Calculated properties

BaCu2O2 (space group I41/amd, no. 141) by PBEsol => average volume per atom 16 Å³ per atom [lab value: volume = 16.48 Å³/atom (diffraction)]
Ta6W5Co (space group Immm, no. 71) by HSE12 => average volume per atom 16 Å³ per atom
IrRu4Ni3 (space group P2/m, no. 10) by HSE06 => average volume per atom 12 Å³ per atom
CaMgMo2O8 (space group P422) by HSE06 => average volume per atom 12 Å³ per atom
Zn5S2SeTe2 (space group Cm, no. 8) by PET-MAD-S 1.6 (machine-learned potential) => average volume per atom 24 Å³ per atom
modified-fluorite RuO2 by MACE-MPA-0 (machine-learned potential) => average volume per atom 10 Å³ per atom [lab value: RuO2 (P42/mnm): volume = 10.46 Å³/atom (diffraction)]
SrNb2O6 (space group C2/m, no. 12) by PBEsol => average volume per atom 15 Å³ per atom [lab value: SrNb2O6 (P21/c): volume = 13.18 Å³/atom (diffraction)]
Sc5TiIn6 (space group Immm, no. 71) by MACE-MPA-0 (machine-learned potential) => average volume per atom 22 Å³ per atom
AuCNS (space group C2/c) by PBEsol => average volume per atom 19 Å³ per atom
alpha-Li2IrO3 (space group C2/m, no. 12) by r2SCAN+rVV10 => average volume per atom 9 Å³ per atom
Sc3HfPd4 (space group R-3m, no. 166) by SevenNet-0 (machine-learned potential) => average volume per atom 18 Å³ per atom
RuRh2Co2Al5 (space group P2/m, no. 10) by PET-OMat-S (machine-learned potential) => average volume per atom 13 Å³ per atom
Li8O2BrCl3 (space group Amm2, no. 38) by LDA => average volume per atom 13 Å³ per atom
BaPd4B (space group Pnma) by PBEsol => average volume per atom 17 Å³ per atom
Nb6Cr2Sn (space group Imm2, no. 44) by r2SCAN => average volume per atom 17 Å³ per atom
A15 W3Si by r2SCAN => average volume per atom 15 Å³ per atom
MnSbSe2Br (space group Pnma, no. 62) by PET-OMat-S (machine-learned potential) (remark: not the ground state) => average volume per atom 27 Å³ per atom [lab value: volume = 25.57 Å³/atom (diffraction)]
Sc6SiS5 (space group C2/m, no. 12) by PET-OMAD-S (machine-learned potential) => average volume per atom 18 Å³ per atom
LiCdPSe4 (space group I-4, no. 82) by r2SCAN+D3(BJ) => average volume per atom 26 Å³ per atom
Co4ZnGa3 (space group R-3m) by PET-OMat-S (machine-learned potential) => average volume per atom 12 Å³ per atom
PtAu3 (space group Pmmm, no. 47) by r2SCAN => average volume per atom 17 Å³ per atom
YScPd2 (space group Immm, no. 71) by PBEsol => average volume per atom 19 Å³ per atom
Cs3NaAu2As2 (space group Pm, no. 6) by SevenNet-l3i5 (machine-learned potential) => average volume per atom 38 Å³ per atom
YbZnPb (space group P63mc, no. 186) by MACE-MPA-0 (machine-learned potential) => average volume per atom 25 Å³ per atom